Calculated properties

formula & symmetry & functional & V/N [A^3/atom] & experiment \\
\hline
cubic Zn3MgO4 & Pm-3m & rigid-ion Morse (force field) & 9.2 & - \\
orthorhombic hafnium diboride & Cmmm & PET-MAD-S 1.6 (machine-learned potential) & 9.8 & HfB2 (P6/mmm): volume = 9.90 Å³/atom (diffraction) \\
orthorhombic RuLi2Sb2 & Cmcm & PET-OMAD-S (machine-learned potential) & 20.8 & - \\
bronze-phase titanium dioxide & - & MACE-MPA-0 (machine-learned potential) & 12.3 & TiO2 (P42/mnm): volume = 10.39 Å³/atom (diffraction) \\
Hf2Ti3N5 & Immm & DFT-PBEsol & 10.2 & - \\
tetragonal SnGeTe2 & P4/mmm & PET-MAD-S 1.6 (machine-learned potential) & 29.7 & - \\
monoclinic CoZr2P & P21/m & DFT-PBE & 16.7 & - \\
Sr2PbTiO6 & I4/m & MACE-MPA-0 (machine-learned potential) & 13.7 & - \\